Calculated properties

trigonal Y<sub>2</sub>Ge<sub>2</sub>O<sub>5</sub> [#164]
functional: rev-vdW-DF2
CBM effective mass: 0.43 m_0

orthorhombic BaCaHf<sub>2</sub>O<sub>6</sub> [#44]
functional: MACE-MPA-0 (machine-learned potential)
frequency of the lowest Γ-point optical mode (negative values denote imaginary frequencies): -58.24 cm⁻¹

Mo$_{2}$TiWTe$_{8}$ [Pm], +3% (010) biaxial strain
functional: PBE+D3(BJ)
distance from titanium to the furthest atom in its first coordination sphere: 2.982 Å
strain along the (010) plane normal: -1.945 %

tetragonal CdZnS<sub>2</sub> [#115], on the lattice of CdZnSe2
functional: DFT (LDA)
frequency of the lowest Γ-point optical mode (negative values denote imaginary frequencies): 78.26 cm⁻¹

CaAl2HfO6 [Imm2]
functional: MACE-MPA-0 (machine-learned potential)
remark: without LO-TO splitting
ω<sub>max</sub>(Γ): 755 cm⁻¹

1T-TiTe2 [P-3m1]
functional: revPBE
computed E<sub>gap</sub>: 0.0 eV
measured: band gap = 0 eV (metallic, no gap)

zincblende ZnS
functional: DFT-HSE06
computed E<sub>gap</sub>: 3.3 eV
measured: band gap = 3.66 eV (zincblende, 300 K)

orthorhombic NaFeMnO<sub>4</sub> [#74]
functional: PBE+U
formation energy from the elements: -1.8 eV atom⁻¹